C18H10Cl2O2S2 (P-1, No. 2), at 4 GPa by MACE-MPA-0+D3(BJ) (machine-learned potential) => volume 9.9 A^3/atom; vs measured: C18H10Cl2O2S2 (P-1) at ambient pressure: volume 11.20 Å³/atom (130 K, diffraction)
GaAl4N2As3 (I-4m2) by DFT-HSE06 => volume 16.8 A^3/atom
LiSb3O4Cl2 (Amm2, No. 38) by SevenNet-l3i5+D3(BJ) (machine-learned potential) => volume 16.1 A^3/atom
spinel Ga2ZnO4 (Fd-3m, No. 227) by DFT-PBEsol => volume 10.4 A^3/atom
CrNa2O4 (R-3, No. 148) by PET-OMat-S (machine-learned potential) => volume 16.4 A^3/atom; vs measured: CrNa2O4 (Cmcm): volume 13.84 Å³/atom (diffraction)
Ta (Fd-3m, No. 227) by DFT-HSE06 => volume 18.4 A^3/atom; vs measured: Ta (P-421m): volume 18.41 Å³/atom (diffraction)
ordered InP0.5As0.5 (Pm, No. 6) by GFN1-xTB (tight binding) => volume 27.3 A^3/atom
rock-salt CdS (Fm-3m) by SevenNet-l3i5 (machine-learned potential) => volume 20.9 A^3/atom; vs measured: CdS (F-43m): volume 24.81 Å³/atom (diffraction)
SiH4 (I-43m, No. 217) by DFT (LDA) => volume 10.6 A^3/atom
Li9NO3 (Pm-3m, No. 221) by DFT-r2SCAN => volume 8.1 A^3/atom
In2MgSe4 (I-4, No. 82) by rev-vdW-DF2 => volume 28.5 A^3/atom
Mn4MoTi (F-43m, No. 216), +0.8% biaxial strain in the (001) plane by MACE-MPA-0 (machine-learned potential) => volume 12.7 A^3/atom
Fe2CoNi5 (Pmmm) by DFT-PBEsol => volume 10.6 A^3/atom
NdKO2 (R-3m, No. 166) by DFT-r2SCAN => volume 17.5 A^3/atom
FrK2AgAu2P2 (C2/m) by DFT-HSE06 => volume 28.9 A^3/atom
Zn2Sn2SeTe3 (P3m1, No. 156) by SevenNet-0+D3(BJ) (machine-learned potential) => volume 33.2 A^3/atom
Mg2Ba2Sb2O (I4/mmm, No. 139) by DFT-PBEsol => volume 26.4 A^3/atom
Ti2CaSrN4 (P4mm, No. 99) by r2SCAN-L => volume 14.0 A^3/atom
TiZr3HfO10 (R3m, No. 160) by DFT-r2SCAN => volume 10.6 A^3/atom
Ni2Co3Fe3 (Immm, No. 71) by DFT-HSE06 => volume 11.6 A^3/atom
Na2SiMoN4 (I-4, No. 82) by PET-OMat-S (machine-learned potential) => volume 13.8 A^3/atom
CO14 (R-3m, No. 166) by rVV10 (remark: doubtful: two programs disagree under rVV10) => volume 12.5 A^3/atom
InB3N2As2 (Cm, No. 8), at 3 GPa by DFT-r2SCAN => volume 12.9 A^3/atom
PtS2Cl6 (P-1, No. 2), at 1 GPa by PET-OMat-S+D3(BJ) (machine-learned potential) => volume 23.5 A^3/atom